First-principles data

CoFePI, two-dimensional structure, +2% in-plane biaxial strain / r2SCAN meta-GGA / near-Fermi-level density of states (DOS, window half-width ≈ 0.2 eV): 0.651 states/eV per atom
Ta6Sn2As (tantalum tin arsenide) (P-62m) / HSE06 hybrid DFT / formation enthalpy: -0.16 eV per atom
intermetallic Mn2W5 (C2/m) / DFT (PBEsol) / average volume per atom: 14.4 Å^3/atom
intermetallic TiPtPb (F-43m), constrained to the HfPtPb lattice / PBEsol+DMFT / largest lasting magnetic moment of any d shell in the paramagnetic regime: 0.005 μ_B / largest instantaneous d-shell magnetic moment: 1.615 μ_B
In2SSe2 (P-3m1) / r2SCAN+D3(BJ) / formation enthalpy: -0.69 eV per atom
Mn2SbBi (R-3m), constrained to the Sc2SbBi lattice / rSCAN / net magnetic moment μ: 2.04 μB per atom
Sn2PSe2 (R-3m), -0.8% [11-20] uniaxial strain / r2SCAN+D3(BJ) / average volume per atom: 24.2 Å^3/atom
MgHg2ZnTe4 (magnesium mercury zinc telluride) (R3m), R3m-type order, 20% pairs of dissimilar atoms / HSE06 hybrid DFT / calculated band gap: 0.83 eV
HgZn2S2Te (I-4m2) / DFT (PBEsol) / crystallographic density Dx: 6.021 g/cm3 / mean nearest-neighbour (NN) spacing: 2.437 Å / lattice parameter a: 4.080 Å / unit-cell edge length c: 17.34 Å / average nearest-neighbor distance at the 4-coordinate Zn site: 2.480 Å
ordered Hf0.75Ti0.25P (P-6m2), P-6m2-type order, 50% pairs of dissimilar atoms / r2SCAN meta-GGA / crystallographic density Dx: 8.484 g/cm3 / mean nearest-neighbour (NN) spacing: 2.548 Å / lattice parameter a: 3.625 Å / unit-cell edge length c: 24.33 Å
AlGa7Te3Se5 (P3m1), -1.5% (0001) biaxial strain / HSE06+D3(BJ) / calculated band gap: 1.36 eV
Cu3BiO6 (copper bismuth oxide) (Cmmm) / revTPSS / near-Fermi-level density of states (DOS, window half-width ≈ 0.2 eV): 0.862 states/eV per atom
WCo7 (Fm-3m) / DFT (PBEsol) / C44: 184.7 GPa / maximum site-projected spin moment: 1.812 μ_B / magneto-crystalline anisotropy energy per atom (positive values indicate an easy axis): 0.000 meV/atom / magnetocrystalline anisotropy energy density (positive for an easy axis): 0.000 MJ/m³ / element-resolved orbital moment for the most magnetic element: 0.052 μ_B / ν_VRH: 0.301
intermetallic NiAgRh5 (R3m), constrained to the NiAgCu5 lattice / r2SCAN meta-GGA / mean nearest-neighbour (NN) spacing: 2.531 Å / average nearest-neighbor distance at the 12-coordinate Rh site: 2.590 Å
intermetallic Ag2Al (Pmmn) / r2SCAN meta-GGA / lattice parameter a: 2.968 Å / unit-cell edge length b: 3.961 Å / unit-cell edge length c: 8.509 Å / crystallographic density Dx: 8.058 g/cm3 / mean nearest-neighbour (NN) spacing: 2.746 Å / d_min(Al–first shell): 2.733 Å [observed: Ag2Al (Mg type (hP2), P63/mmc): density = 8.12 g/cm³]
AgNi3Sn3 (Cm) / PBEsol+DMFT / calculated band gap: 0.00 eV
TiSi3NbC5 (P3m1), +1% strain along [0001], no Poisson relaxation / optB88-vdW / calculated band gap: 0.00 eV
CeAs5 (cerium arsenide) (P21/m), pressurized to 4.5 GPa / DFT (PBEsol) / net magnetic moment μ: 0.03 μB per atom
MnPd2In (Fm-3m), +1% biaxial strain in the (001) plane / r2SCAN meta-GGA / near-Fermi-level density of states (DOS, window half-width ≈ 0.2 eV): 0.413 states/eV per atom / average vF: 8.479 10⁵ m/s / spin polarisation near the Fermi level: -17.44 % / maximum site-projected spin moment: 4.309 μ_B / element-resolved orbital moment for the most magnetic element: 0.006 μ_B / E_strain: 0.525 meV/atom [observed: unstrained MnPd2In (cubic, Fm-3m): ordered moment = 4.3 μB (for Mn, 4.2 K)]
4H hexagonal silver / mBEEF / calculated band gap: 0.00 eV [observed: Ag (Fm-3m): band gap = 0 eV (a metal, no gap)]
RbCuInF6 (rubidium copper indium fluoride) (P-31c) / r2SCAN meta-GGA / maximum site-projected spin moment: 0.781 μ_B
MoAu5 (P2/m) / r2SCAN meta-GGA / near-Fermi-level density of states (DOS, window half-width ≈ 0.4 eV): 0.484 states/eV per atom / maximum site-projected spin moment: 2.282 μ_B
Fe2Y3B2N3 (I4/mmm), magnetic ordering: ferromagnetic / r2SCAN meta-GGA / formation enthalpy: -1.30 eV per atom
intermetallic NaBaCdBi (F-43m) / DFT (PBEsol) (remark: without LO-TO splitting) / highest phonon wavenumber at q = 0 (without LO–TO splitting): 122 cm⁻¹